Simulation summary

According to DFT (PBEsol), Li2BaGa2 [I4/mmm, no. 139] has a formation enthalpy of -0.3 eV per atom.
At the TPSS level, Ir shows a volume of 14 A^3/atom. Measurements on it find a volume of 14.15 Å³/atom (diffraction).
According to r2SCAN meta-GGA, KLaZr2O6 [Amm2] has a computed direct gap Eg,dir of 4.004 eV.
At the AM05 level, CuGaW2O8 [P2, no. 3] (remark: doubtful: it includes the strain energy of another functional's geometry) shows a formation enthalpy of -1.8 eV per atom.
According to DFT (PBEsol), Si3C2Ge [Cmc2_1, no. 36] (under 4 GPa) (remark: doubtful) has a D(E) averaged from about 0.4 eV below to about 0.4 eV above EF of 0.212 states/eV per atom.
At the DFT (PBEsol) level, α-Sn (biaxially strained by -1% in the (111) plane) shows a D(E) averaged from about 0.2 eV below to about 0.2 eV above EF of 0.046 states/eV per atom.
At the DFT (PBEsol) level, Rb2PtCl4 [P4/mmm, no. 123] shows a computed bandgap of 2.0 eV.
According to HSE03, CrAsO4 [I-4, no. 82] (keeping the AlAsO4 lattice) has a computed bandgap of 0.0 eV.
According to DFT-LDA, SiC7 [P-43m] (+2% biaxial strain in the (001) plane, other dimensions held) has a computed bandgap of 2.6 eV.
At the SevenNet-l3i5+D3(BJ) (machine-learned potential) level, H4CaMgO4 [C2/m, no. 12] shows a volume of 9 A^3/atom.
At the DFT (PBE) level, hexagonal Li3Sb [P63/mmc] shows a formation enthalpy of -0.6 eV per atom.
According to HSE06 hybrid DFT, a sheet of HfSe2 (on the lattice of HfS2) has a conduction band minimum below the vacuum level of 4.9 eV.